Calculated properties

| Crystal | Space group | System | Method | Remark | Result | measured |
|---|---|---|---|---|---|---|
| orthorhombic NbWO4 | Cmmm | +3.6% equibiaxial strain in (001), other strain components zero | DFT-PBE | - | electronic DOS in a window of about ±0.2 eV centered on the Fermi energy 0.531 states/eV per atom; strain energy Es 54.25 meV atom⁻¹; avg. in-plane stress (+ = tension) 18.86 GPa | - |
| orthorhombic CrMnO4 | Cmmm | uniaxially strained by -2.25% along [100], zero transverse strain | DFT-PBE | - | magnetic moment per atom 0.15 μ_B/atom | unstrained Mn0.5Cr0.5O2 (alloy, orthorhombically distorted rutile, CaCl2 type, Pnnm): saturation moment per atom 0.107 μB |
| cubic SrZrO3 | Pm-3m | at 5 GPa | PBE0@PBE | - | theoretical minimum direct band gap 6.287 eV | - |
| monoclinic SiO2 | C2 | +1.5% equibiaxial strain in (001), other strain components zero | PET-OMat-S+D3(BJ) (machine-learned potential) | - | strain energy Es 3.313 meV atom⁻¹; avg. in-plane stress (+ = tension) 2.029 GPa | - |
| orthorhombic GaB3N2P2 | Pmm2 | - | PBE+D3(BJ) | - | lowest zone-center optical phonon frequency (negative if imaginary) -175.6 cm-1 | - |
| orthorhombic BaCoSO | Cmcm | - | MACE-MPA-0 (machine-learned potential) | - | atomic volume 19.9 Å3/atom | - |
| cubic Li3AuO | Pm-3m | - | DFT-PBE | - | compression modulus 52 GPa | - |
| MoSeTe | - | sheet, +1.5% uniaxial strain in its plane, at right angles to a shortest lattice vector | revPBE | - | strain energy Es 1.863 meV atom⁻¹; uniaxial stress as force per unit width (positive for tension) 1.247 N/m | - |
| zircon-type HfSiO4 | - | +2.25% shear deformation between [100] and [001] | HSE06@PBE | - | theoretical Eg 7.25 eV | unstrained HfSiO4 (amorphous): band gap 6.0 eV |
| α-Nb2C | Pnma | - | WC | - | electronic DOS in a window of about ±0.4 eV centered on the Fermi energy 0.447 states/eV per atom | - |
| rhombohedral SrAl2SnO6 | R32 | - | rigid-ion Morse (force field) | - | lowest zone-center optical phonon frequency (negative if imaginary) -171.4 cm-1 | - |
| orthorhombic Y3Sc3FeSb2 | Amm2 | uniaxially strained by +2% along [010], zero transverse strain | LAK | - | theoretical Eg 0.00 eV | - |
| orthorhombic HfTi4C2N3 | Imm2 | +2% equibiaxial strain in (001), other strain components zero | DFT-PBE | - | electronic DOS in a window of about ±0.2 eV centered on the Fermi energy 0.340 states/eV per atom; strain energy Es 15.76 meV atom⁻¹; avg. in-plane stress (+ = tension) 11.88 GPa | - |
| tetragonal Pb4HgS5 | I-4m2 | - | DFT-PBE | doubtful | mh* (harmonic average over directions) 0.744 m0 | - |
| trigonal Si3CGe2 | P3m1 | - | DFT-PBEsol | - | a-axis length 3.632 Å; lattice constant c 9.083 Å; mass density 3.865 g/cc; average nearest-neighbor distance 2.145 Å | - |
| orthorhombic CsCu2I3 | Cmcm | - | WC | - | atomic volume 33.3 Å3/atom | volume 35.30 Å³/atom (diffraction) |